DFT results

Crystal & Space group & Case & Functional & V/N [A^3/atom] & experiment \\
\hline
pyrochlore La$_2$O$_7$Ti$_2$ & Fd$\bar{3}$m & +2% equibiaxial strain in (110) & GGA-PBEsol & 13.0 & unstrained La2O7Ti2 (P21): volume 12.65 Å³/atom (diffraction) \\
GaAl7As8 & C2/m & -1.5% uniaxial strain along [100] & PET-OMAD-S (machine-learned potential) & 18.1 & - \\